Simulation summary

PW91 gives hcp Cu (+2.25% (10-10) biaxial strain) a calculated energy band gap of 0.00 eV. In the lab, unstrained Cu (Fm-3m) shows a band gap of 0 eV (a metal, no gap).
HSE06@PBE predicts that MoSeTe (space group #186) has a calculated energy band gap of 1.09 eV.
HSE06@PBE predicts that wurtzite LiF (space group #186) (6 GPa) has a calculated energy band gap of 10.32 eV. Experimentally, LiF (Fm-3m) at ambient pressure has a band gap of 13.6 eV (direct).
r2SCAN+rVV10 predicts that Na3LiCl3I (space group R3m) has a calculated energy band gap of 3.48 eV.
DFT-r2SCAN gives L12 TiRh₃ a calculated energy band gap of 0.00 eV. When it is measured, the band gap is 0 eV (a metal, no gap).
DFT-PBE predicts that Ni₃In₂Sb₂ (space group #8) has a calculated energy band gap of 0.00 eV.
PBE0@PBE predicts that ordered Sn₀.₄Si₀.₆ (space group #8) ((001)-plane biaxial strain: +2%, cell clamped out of plane) (remark: doubtful: the step to a band edge, which was taken from another method's bands, may not hold here) has a calculated energy band gap of 1.35 eV.
GFN1-xTB (tight binding) predicts that ordered Mo₀.₅W₀.₅S₂ (space group #187) (+1.6% (0001) biaxial strain) (remark: doubtful: it relaxed to a cell whose proportions differ from the given one's by over 8%) has a calculated energy band gap of 0.62 eV. Experimentally, unstrained Mo0.5W0.5S2 (alloy, P63/mmc) has a band gap of 1.4 eV (photoluminescence at ambient conditions).